- TaAg (Cmmm): DFT (PBE) (remark: without LO-TO splitting) top zone-centre optical mode 157 cm-1
- Hf3Nb3C2N4 (C2/m): PET-OMat-S (machine-learned potential) (remark: without LO-TO splitting) top zone-centre optical mode 626 cm-1
- InGaP2 (P3m1): DFT (PBE) (remark: without LO-TO splitting) top zone-centre optical mode 339 cm-1; vs experiment: InGaP2 (alloy, F-43m): highest zone-centre phonon 372 cm⁻¹ (infrared transmission)
- TiRuIrAl (P4mm), +3.6% biaxial strain in the (110) plane, other dimensions held: DFT (PBEsol) (remark: without LO-TO splitting) top zone-centre optical mode 361 cm-1
- B4AlSb5 (Imm2): PET-OMAD-S (machine-learned potential) (remark: without LO-TO splitting) top zone-centre optical mode 600 cm-1
- In2PSb (P-4m2): DFT (PBEsol) (remark: without LO-TO splitting) top zone-centre optical mode 277 cm-1
- Zr2SnSiO8 (Pmmm): SevenNet-0 (machine-learned potential) (remark: without LO-TO splitting) top zone-centre optical mode 804 cm-1
- SiC (P63/mmc), +2% uniaxial strain along [11-20], other dimensions held: DFT-LDA (remark: without LO-TO splitting) top zone-centre optical mode 770 cm-1; vs experiment: unstrained SiC (3C (zinc blende), F-43m): highest zone-centre phonon 797.5 cm⁻¹ (292 K, FTIR reflectance)
- In2AlN2Sb (P3m1): PET-OMAD-S (machine-learned potential) (remark: without LO-TO splitting) top zone-centre optical mode 540 cm-1
- zinc-blende SiGe (F-43m), -1.5% biaxial strain in the (001) plane: GFN1-xTB (tight binding) (remark: without LO-TO splitting) top zone-centre optical mode 343 cm-1; vs experiment: Si0.5Ge0.5 (diamond-type random alloy, Fd-3m): highest zone-centre phonon 490 cm⁻¹ (film, 300 K, Raman scattering)
- PbSnO2 (P4mm), +3.6% biaxial strain in the (001) plane, other dimensions held: DFT-LDA (remark: without LO-TO splitting) top zone-centre optical mode 392 cm-1
- ScAlO3 (Cm): rigid-ion Morse (force field) (remark: without LO-TO splitting) top zone-centre optical mode 971 cm-1